Calculated properties

At the PBEsol level, 8H-carborundum [No. 186] (pressure: 5 GPa) shows a theoretical band gap of 1.64 eV. Experiment gives SiC (8-layer polytype, P63mc) at ambient pressure a band gap of 2.8 eV (optical).
According to rSCAN, YRhS [No. 216] has an E_f of -1.18 eV per atom.
According to PBEsol+DMFT, C15b MgYNi₄ has a largest paramagnetic-state d-shell local moment at long times of 0.100 Bohr magnetons, a largest instantaneous d-electron local moment of 0.993 Bohr magnetons and a QP mass enhancement of 1.527.
According to HSE06, antiperovskite copper palladium nitride has a V/N of 11.5 Å³ per atom.
At the PBEsol level, Ca₃TaN₃ [No. 63] shows a bulk elastic modulus of 87 GPa.
At the PET-OMAD-S (machine-learned potential) level, TaSiBi [P4/nmm] shows a V/N of 19.2 Å³ per atom.
At the AM05 level, Sn₂Cd₂SSe₃ [No. 160] (remark: doubtful: it includes the strain energy of another functional's geometry) shows an E_f of -0.48 eV per atom.
According to PET-OMat-S+D3(BJ) (machine-learned potential), La₄N₂O₃ [No. 12] has a V/N of 19.0 Å³ per atom.
According to PET-MAD-S 1.6 (machine-learned potential), InGa₂B₂As₅ [No. 44] has a bulk elastic modulus of 82 GPa.
At the HSE06 level, ordered InAs₀.₈Sb₀.₂ [No. 82] shows a theoretical minimum direct energy gap of 0.310 eV.
At the r2SCAN+SOC level, V₃TiRh₂ [No. 99] shows a V/N of 13.8 Å³ per atom.
According to r²SCAN, MgZr₂C [No. 194] has a ρ of 4.747 g/cm3, an average nearest-neighbor distance ⟨dNN⟩ of 2.551 Å, a lattice parameter a of 3.330 Å, a cell parameter along the c axis of 15.94 Å and an average Zr-site bond length (3 nearest neighbors) of 2.291 Å.
At the r2SCAN+rVV10 level, ScInSb₂S₆ [No. 160] (-1.5% biaxial strain parallel to (0001)) shows a lattice parameter a of 3.762 Å, a cell parameter along the c axis of 55.66 Å, a ρ of 4.349 g/cm3, an average nearest-neighbor distance ⟨dNN⟩ of 2.609 Å, a minimum distance from Sc to its nearest neighbors of 2.478 Å and a largest Sc–ligand distance in the first coordination shell of 2.752 Å.
According to PBEsol, AgAlSe2O8 [C2/m] (remark: doubtful) has a harmonic mean of the directional hole effective masses of 4.868 m0.
According to PBEsol, cubic gallium mononitride has a Voigt–Reuss–Hill shear modulus of 106.4 GPa, a Young's modulus (Voigt–Reuss–Hill average) of 268.5 GPa, an elastic constant C11 of 270.2 GPa, an elastic constant C12 of 146.9 GPa, an elastic constant C44 of 153.3 GPa and a highest Γ-point phonon frequency of the simulation cell of 667.8 1/cm. Measurements on it find a C11 of 285 GPa (4.7 K, picosecond acoustics). Measurements on GaN (F-43m) find a Young's modulus of 293 GPa (film, Berkovich nanoindentation), a C12 of 149 GPa (film, 515 nm, 295 K, surface Brillouin scattering) and a C44 of 157.7 GPa (film, 515 nm, 295 K, surface Brillouin scattering). Measurements on GaN (P63mc) find a shear modulus of 118 GPa.
According to BEEF-vdW, MoRu₄Co [No. 146] (+1.6% biaxial strain parallel to (0001)) has a density of states within about 0.2 eV of the Fermi energy of 1.287 states/eV per atom, an elastic strain energy of 10.49 meV/atom and an average in-plane stress (tensile positive) of 7.794 GPa.